Simulation summary

Q: What does r²SCAN give for L12 ScAl3?
A: The K is 94 GPa, the shear modulus is 80 GPa and the Young's modulus (Y) is 186 GPa.
As measured, ScAl3 (Pm-3m) has a bulk modulus of 91.5 GPa (L12 ordered cubic, 298 K), a shear modulus of 68.4 GPa (polycrystal, ultrasonic pulse echo) and a Young's modulus of 164.2 GPa (polycrystal, ultrasonic pulse echo).